First-principles data

## Sr2TiNbO6 (space group P4/mmm)
r2SCAN+rVV10 results
density of states within about 0.2 eV of the Fermi level: 0.203 states/eV per atom

## Co3NiSi8 (space group Pmmm), biaxially strained by +2% in the (001) plane
PET-OMAD-S (machine-learned potential) results
volume: 12.8 Å³ per atom

## MoAsI (space group P-6m2), P = 1.5 GPa
DFT (LDA) results
volume: 20.0 Å³ per atom

## InGaAl2O6 (space group R3)
HSE06@PBE results
calculated band gap: 4.61 eV

## Mn2Fe3Ni7 (space group Fmmm), biaxially strained by +0.5% in the (001) plane
MACE-MPA-0 (machine-learned potential) results
volume: 11.5 Å³ per atom

## CuO2 (space group Fd-3m), -1% biaxial strain in the (001) plane
DFT-PBE results
volume: 11.9 Å³ per atom
measured: unstrained CuO2 (Fmmm): volume = 18.93 Å³/atom (diffraction)

## In2GaAlO4 (space group P-31m), biaxially strained by -1% in the (0001) plane
DFT-PBE results
remark: doubtful
density of states within about 0.4 eV of the Fermi level: 0.039 states/eV per atom

## Cs4GaNbBr12 (space group R-3m)
DFT-PBE results
remark: doubtful
mean electron mass: 2.39 electron masses

## CaMgPBr (space group R3m)
PBE0@PBE results
calculated band gap: 3.45 eV

## Co2AuCu3Sn6 (space group P312)
MACE-MPA-0 (machine-learned potential) results
lowest optical phonon at the zone centre (negative if imaginary): 61.31 cm⁻¹

## CdNiTiTe4, two-dimensional crystal
DFT-PBEsol results
density of states within about 0.2 eV of the Fermi level: 0.816 states/eV per atom
largest spin moment on one atom: 0.006 μB

## HgI2, two-dimensional crystal
DFT-HSE06 results
ionization potential: 6.82 eV

## Sc2Al2BN5 (space group R3m)
DFT-PBE results
hole mass (harmonic mean over directions): 5.804 m_e

## Cd2Zn2Se2TeS (space group P3)
PET-MAD-S 1.6+D3(BJ) (machine-learned potential) results
energy of formation: -0.74 eV per atom

## GeSb2Se2Te2, sheet, -0.75% biaxial strain in its plane
HSE06@PBE results
calculated smallest direct gap: 1.071 eV

## cubic KCdF3
PBEsol0 results
calculated band gap: 5.16 eV